First-principles data

Within GGA-PBE, Gd$_2$ZnAl$_3$ [P6$_3$/mmc, hexagonal] is found to have a largest atomic magnetic moment of 7.11 μ_B, a μ_0M_s of 0.00 T, an absolute spin polarisation at the Fermi level of 0.0 % and an energy of the lowest non-ferromagnetic order relative to the ferromagnetic state of -2 meV per magnetic atom.
Within HSE, Rb$_2$SrP$_4$O$_{12}$ [I$\bar{4}$, tetragonal] is found to have a computed E$_{gap}$ of 7.47 eV.
LaFe$_2$Si$_2$ [I4/mmm, tetragonal] (double counting: fixed, kelvin: 600) was studied in PBEsol+DMFT at 600 K with a fixed double counting, where its DMFT magnetic-ion character of the band-edge states (lesser of the two edge values, 0 if there is no gap or a broad band defines it) equals 0.0 %.
Within r2SCAN+U, Ba2MnIrO6 [Fm-3m] is found to have a shear modulus of 66 GPa and an E of 170 GPa.
Within GGA-PBE, BaMn$_2$S$_2$ [I4/mmm, tetragonal] is found to have a mass density of 5.54 g/cm3, an energy above the convex hull of competing phases of 242 meV per atom, a cohesive energy of 4.06 eV/atom and a DOS at E$_F$ of 0.41 per eV per atom.
TiCl2 [C2/c] was studied in r2SCAN+U+rVV10, where its computed E$_g$ (direct) equals 1.78 eV.
Na$_5$Fe$_2$Au$_3$O$_{10}$ [C2/m, monoclinic] was studied in r2SCAN+U (remark: the magnetic order is undecided), where its total magnetic moment per atom equals 0.00 μB per atom.
Within r2SCAN+rVV10, CsC$_6$P [C2/m, monoclinic] is found to have a mass density of 2.74 g/cm3 and a cohesive energy of 6.38 eV/atom.
tetragonal indium monotelluride was studied in r2SCAN+rVV10, where its volume equals 32.0 Å3/atom. When InTe (Fm-3m) is measured, the volume is 29.22 Å³/atom (diffraction).
Within r²SCAN, LiYb2ZnIn2 [P-6m2] is found to have a compression modulus of 44 GPa.
BaHgO$_2$ [P6$_3$/mmc, hexagonal] was studied in r²SCAN, where its mass density equals 6.65 g/cm3, its energy above the convex hull of competing phases equals 37 meV per atom and its cohesive energy equals 3.79 eV/atom.
CuNi$_2$Sb$_2$O$_6$(OH)$_4$ [P2$_1$/c, monoclinic] was studied in r²SCAN, where its computed E$_{gap}$ equals 1.06 eV.
MnTeO$_4$ [I4$_1$md, tetragonal] was studied in PBE+U, where its largest atomic magnetic moment equals 3.91 μ_B, its μ_0M_s equals 0.73 T, its absolute spin polarisation at the Fermi level equals 39 % and its energy of the lowest non-ferromagnetic order relative to the ferromagnetic state equals 7 meV per magnetic atom.
Ca$_4$NiO$_5$ [C2/m, monoclinic] was studied in r2SCAN+U (remark: the magnetic order is undecided), where its total magnetic moment per atom equals 0.20 μB per atom.
Gd$_2$CrO$_6$ [I$\bar{4}$2m, tetragonal] was studied in r²SCAN, where its total magnetic moment per atom equals 0.00 μB per atom.
Li$_2$HfIr$_4$Al [I4$_1$/amd, tetragonal] was studied in GGA-PBE, where its mass density equals 14.48 g/cm3, its energy above the convex hull of competing phases equals 28 meV per atom, its cohesive energy equals 5.89 eV/atom and its DOS at E$_F$ equals 0.49 per eV per atom.
CoFeO2(OH)2 [Pm] was studied in r²SCAN, where its volume equals 7.7 Å3/atom.
Within GGA-PBE, NaVReO$_6$ [F$\bar{4}$3m, cubic] is found to have a volume of 11.9 Å3/atom.
CsPtSn$_4$ [I4/mcm, tetragonal] was studied in r²SCAN, where its total magnetic moment per atom equals 0.00 μB per atom.
CsCuMgF$_6$ [Imma, orthorhombic] was studied in GGA-PBE, where its mass density equals 3.97 g/cm3, its energy above the convex hull of competing phases equals 0 meV per atom and its cohesive energy equals 3.88 eV/atom.
Within r2SCAN+rVV10, TaMoSe$_4$ [Pm, monoclinic] is found to have a mass density of 7.69 g/cm3 and a DOS at E$_F$ of 0.05 per eV per atom.
Within HSE, ScLaN2 [P63/mmc] is found to have a volume of 14.2 Å3/atom.
Within G₀W₀@r2SCAN, RbLuMg3Se5 [R3m] is found to have a minimum direct G0W0 band gap (r2SCAN starting point) of 4.07 eV and a minimum direct gap minus fundamental gap from G0W0 on top of r2SCAN of 0.15 eV.
Sr8Ni [P-6m2] was studied in r²SCAN, where its volume equals 50.1 Å3/atom.